| compound | space group | case | theory | result | experimental value |
|---|---|---|---|---|---|
| CaMn2P2 | P-3m1 | -0.75% uniaxial strain along [0001] | DFT (r2SCAN) | density of states within about 0.2 eV of the Fermi level 0.616 states/eV per atom; spin polarisation near the Fermi level -17.66 %; largest spin moment on one atom 2.962 μB; energy relative to the unstrained cell 0.408 meV/atom; uniaxial stress, positive in tension -0.894 GPa | unstrained CaMn2P2 (P-3m1): ordered moment = 4.2 μB (single crystal, for Mn, 6 K, single-crystal neutron diffraction) |
| ZrNi4Cu | #216 | - | hybrid DFT (HSE06) | density of states within about 0.2 eV of the Fermi level 0.383 states/eV per atom | - |
| Cu2HgGeSe2Te2 | #42 | -0.8% biaxial strain in the (010) plane | DFT (LDA) | density of states within about 0.2 eV of the Fermi level 0.092 states/eV per atom; energy relative to the unstrained cell 1.050 meV/atom; mean in-plane stress, positive in tension -0.875 GPa | - |
| TiNb2 | #63 | - | SCAN+rVV10 | density of states within about 0.2 eV of the Fermi level 1.399 states/eV per atom | - |
| LaMg6Al2 | #123 | - | DFT (r2SCAN) | density of states within about 0.2 eV of the Fermi level 0.341 states/eV per atom | - |
| Mg2ScZrAu2Ag2 | P-4m2 | - | vdW-DF3-opt2 | density of states within about 0.2 eV of the Fermi level 0.609 states/eV per atom | - |
| Co3Rh | Pm-3m | - | LDA (VWN) | density of states within about 0.2 eV of the Fermi level 1.471 states/eV per atom; mean Fermi velocity 2.917 10⁵ m/s; spin polarisation near the Fermi level -40.05 %; largest spin moment on one atom 1.685 μB | - |
| TiTa3 | #123 | - | hybrid DFT (HSE06) | density of states within about 0.2 eV of the Fermi level 1.279 states/eV per atom; mean Fermi velocity 4.816 10⁵ m/s | - |
| AuIn2 | #140 | - | sX-LDA | density of states within about 0.2 eV of the Fermi level 0.300 states/eV per atom | - |
| D022 VPt3 | - | +0.75% uniaxial strain along [110] | DFT (PBEsol) | density of states within about 0.2 eV of the Fermi level 0.943 states/eV per atom; mean Fermi velocity 3.012 10⁵ m/s; spin polarisation near the Fermi level 25.68 %; largest spin moment on one atom 0.478 μB; energy relative to the unstrained cell 0.884 meV/atom; uniaxial stress, positive in tension 2.564 GPa | unstrained VPt3 (phase not stated): ordered moment = 1 μB (for V, 1.7 K, atomically ordered) |
| W2VC2Si | #8 | - | DFT (PBEsol) | density of states within about 0.2 eV of the Fermi level 0.542 states/eV per atom; shear modulus (Hill average) 111.8 GPa; Young's modulus (Hill average) 289.4 GPa; Drude plasma energy (mean over directions) 3.304 eV; resistivity times mean free path, ρλ (mean over directions) 12.69 10⁻¹⁶ Ω m²; Poisson's ratio (Hill average) 0.294 | - |
| Hf4RhIn | #123 | +1.2% biaxial strain in the (001) plane | DFT (PBEsol) | density of states within about 0.2 eV of the Fermi level 0.670 states/eV per atom; energy relative to the unstrained cell 1.879 meV/atom; mean in-plane stress, positive in tension 1.314 GPa | - |
| TaVSn | #74 | - | DFT (PBEsol) | density of states within about 0.2 eV of the Fermi level 0.795 states/eV per atom; shear modulus (Hill average) 72.93 GPa; Young's modulus (Hill average) 191.9 GPa; Drude plasma energy (mean over directions) 3.112 eV; resistivity times mean free path, ρλ (mean over directions) 15.18 10⁻¹⁶ Ω m²; Poisson's ratio (Hill average) 0.316 | - |
| VRh2Ni | #123 | - | r2SCAN+rVV10 | density of states within about 0.2 eV of the Fermi level 0.933 states/eV per atom; mean Fermi velocity 2.766 10⁵ m/s | - |
| Ca2TaO4 | #139 | at 2 GPa | TM | density of states within about 0.2 eV of the Fermi level 0.370 states/eV per atom | - |
| LuAgSn | #186 | - | HSE12 | density of states within about 0.2 eV of the Fermi level 0.099 states/eV per atom | - |
| LaYRuPd | #216 | - | hybrid DFT (HSE06) | density of states within about 0.2 eV of the Fermi level 0.456 states/eV per atom; mean Fermi velocity 4.883 10⁵ m/s | - |
| PdGe | #198 | - | DFT (r2SCAN) | density of states within about 0.2 eV of the Fermi level 0.311 states/eV per atom | - |
| LaSn | #63 | - | hybrid DFT (HSE06) | density of states within about 0.2 eV of the Fermi level 0.577 states/eV per atom; mean Fermi velocity 4.284 10⁵ m/s | - |
| TiRhZn | #15 | - | DFT (PBEsol) | density of states within about 0.2 eV of the Fermi level 0.625 states/eV per atom; shear modulus (Hill average) 59.14 GPa; Young's modulus (Hill average) 159.1 GPa; Poisson's ratio (Hill average) 0.345; longitudinal speed of sound in a polycrystal 5.436 km/s; transverse speed of sound in a polycrystal 2.643 km/s | - |
| RhNiSi2 | #99 | - | PBEsol+SOC | density of states within about 0.2 eV of the Fermi level 0.344 states/eV per atom | - |
| WCo2 | #71 | - | DFT (PBEsol) | density of states within about 0.2 eV of the Fermi level 1.287 states/eV per atom; mean Fermi velocity 2.548 10⁵ m/s; spin polarisation near the Fermi level -28.58 %; largest spin moment on one atom 0.458 μB | - |
| CuAu | P-3m1 | on the lattice of PtAu | hybrid DFT (HSE06) | density of states within about 0.2 eV of the Fermi level 0.252 states/eV per atom; mean Fermi velocity 13.32 10⁵ m/s | - |
| LuO2 | #2 | - | DFT (PBEsol) | density of states within about 0.2 eV of the Fermi level 0.454 states/eV per atom | - |